DFT results

Crystal	Symmetry	Case	measured	Method	Remark	Result
orthorhombic ordered Ge₀.₅Si₀.₅O₂	Cmmm, no. 65	neutral Ge_Si, 24-atom cell, from the pure elements	-	DFT (PBE)	doubtful: it includes the strain energy of another functional's geometry	ΔEf 3.16 eV
paraelectric SbSI	Pnma	neutral S vacancy, 24-atom cell	-	r²SCAN+D3(BJ)	-	average outward breathing displacement of the defect's nearest neighbours -0.130 Å; largest displacement of a host atom 0.484 Å
PdGa2Al2Ge	R3m	(11-20) surface, 8.6 Å film	-	MACE-MPA-0 (machine-learned potential)	-	specific surface energy 0.68 J/m2
Hf2VC3	P2/m	-	-	PET-OMAD-S (machine-learned potential)	-	formation energy -0.76 eV atom⁻¹
PdNiGe2	Pmn21	(100) surface, 3.6 Å film	-	DFT (PBE)	-	mean density of states in a window of roughly ±0.4 eV centred on EF 0.581 states/eV per atom
orthorhombic AgCo₂Cu	Pmm2, no. 25	-	-	PET-OMat-S (machine-learned potential)	-	volume per atom 13.0 Å3/atom
MgSnSSe	R3m	Ag substituting for Mg, 1 in 7	-	DFT (PBE)	doubtful: it includes the strain energy of another functional's geometry	ΔE_sub 2.39 eV
Pd	Fm-3m	Zn substituting for Pd, 1 in 27	-	PET-OMat-S (machine-learned potential)	-	ΔE_sub -1.46 eV
HfSe₈Sn₂Zr	-	isolated sheet	-	DFT (PBEsol)	-	maximum zone-centre phonon frequency ω_max of the modelled cell 238.2 cm^-1; mixing enthalpy ΔH_mix with respect to ZrSnSe₄ and HfSnSe₄ in the same 2D structure 0.084 meV per atom
tantalum(IV) sulfide	-	isolated sheet	-	DFT (PBE)	doubtful	mean density of states in a window of roughly ±0.4 eV centred on EF 0.601 states/eV per atom
hexagonal actinium nitride	P6₃mc, no. 186	Hf_Ac, 1 in 18	-	DFT (r2SCAN)	doubtful	mean density of states in a window of roughly ±0.4 eV centred on EF 0.142 states/eV per atom
trigonal CdMg₂O₆Zn₃	P3m1, no. 156	Ga_Zn (site 1 of 3), 16.7% Ga	-	DFT (r2SCAN)	-	calculated occupied-unoccupied gap 0.000 eV
tetragonal AlInSe₄Zn	I4̄, no. 82	-	-	DFT-LDA	-	speed of sound (shear waves, polycrystal) 2.165 km s⁻¹; Debye temperature from elastic constants 247.9 K
rhombohedral Hf₃N₈Si₃	R3, no. 146	Ge_N (next to 2 Si), 1 in 16	-	HSE06@PBE	-	calculated maximum gap around the Fermi energy 1.397 eV; calculated occupied-unoccupied gap 0.807 eV; net magnetic moment of the simulation cell (spin only) 1 Bohr magnetons; maximum site-projected spin moment 0.112 Bohr magnetons
orthorhombic ordered Sn₀.₅Ge₀.₅O₂	Cmmm, no. 65	neutral Va_Sn, 24-atom cell, from the pure elements	-	DFT (PBEsol)	doubtful	ΔEf 11.04 eV
millerite (NiS)	R3m	(11-20) surface, 4.7 Å film	-	DFT (PBEsol)	-	mean density of states in a window of roughly ±0.2 eV centred on EF 0.738 states/eV per atom
monoclinic Hf₂MoS₅Se₃W	Pm, no. 6	-	-	SevenNet-l3i5 (machine-learned potential)	doubtful: it includes the strain energy of another functional's geometry	formation energy -0.96 eV atom⁻¹
(0 0 1)-oriented B20-type manganese monogermanide surface	-	4.7 Å film	-	DFT (PBEsol)	-	mean nearest-neighbor separation 2.383 Å; slab thickness between the outermost nuclei 3.069 Å; minimum nearest-neighbour distance 2.332 Å
AlAg	P4/mmm	neutral Al vacancy (next to 4 Ag and 8 Al), 24-atom cell	-	DFT (PBE)	doubtful	mean density of states in a window of roughly ±0.4 eV centred on EF 0.292 states/eV per atom
YZnAsO	P4/nmm	-	a = 3.942, c = 8.84 Å (single crystal, single-crystal X-ray diffraction)	DFT (PBE)	-	a 3.958 Å; cell parameter along the c axis 8.930 Å; crystallographic density Dx 5.822 g/cm^3; mean nearest-neighbor separation 2.410 Å; minimum nearest-neighbour distance 2.253 Å
(0 1 0)-oriented orthorhombic Al₄NiTi surface	Amm2, no. 38	3.9 Å film	-	DFT (PBEsol)	-	mean density of states in a window of roughly ±0.2 eV centred on EF 0.607 states/eV per atom
rhombohedral AlGa₂LuO₆	R3, no. 146	-	-	DFT (PBEsol)	-	a 5.091 Å; cell parameter along the c axis 13.58 Å
MgP2TiS6	C2	-	-	PBE+rVV10L	not the ground state	D(EF) 0.413 states/eV per atom; spin polarization around the Fermi energy 51.84 %; maximum site-projected spin moment 1.173 Bohr magnetons
monoclinic MoS₆VW	Cm, no. 8	-	-	r²SCAN+D3(BJ)	-	mean layer spacing 5.989 Å
NbSiAs	P4/nmm	(100) surface, 8.7 Å film	-	r²SCAN+D3(BJ)-ATM	-	mean density of states in a window of roughly ±0.2 eV centred on EF 0.422 states/eV per atom
trigonal ordered PbS₀.₅Se₀.₅	P3m1, no. 156	-	-	PBE+rVV10L	-	mh* (harmonic average over directions) 0.245 m₀
tetragonal tin(II) fluoride	P4₁2₁2, no. 92	-	-	DFT (r2SCAN)	-	calculated Eg (direct) 4.248 eV
(1 0 0)-oriented tetragonal Ga₂InPSb₂ surface	I4̄m2, no. 119	8.5 Å film	-	LAK	-	calculated electronic band gap 0.54 eV
(112̄0)-oriented trigonal Al₂InP₃ surface	P3m1, no. 156	5.9 Å film	-	PBE+D3	-	ionization potential 5.64 eV
trigonal Mo₃S₄Se₄W	P3m1, no. 156	neutral Va_Mo (site 1 of 3), 36-atom cell, from the pure elements	-	PBE+D3(BJ)	-	ΔEf 5.81 eV
hexagonal AgAu₂Sn₃	P6̄m2, no. 187	-	-	DFT (PBEsol)	-	formation energy -0.16 eV atom⁻¹
tetragonal CuO₂Sn	P4mm, no. 99	isolated sheet, 1 layer	-	MACE-MPA-0 (machine-learned potential)	doubtful: it includes the strain energy of another functional's geometry	formation energy -0.96 eV atom⁻¹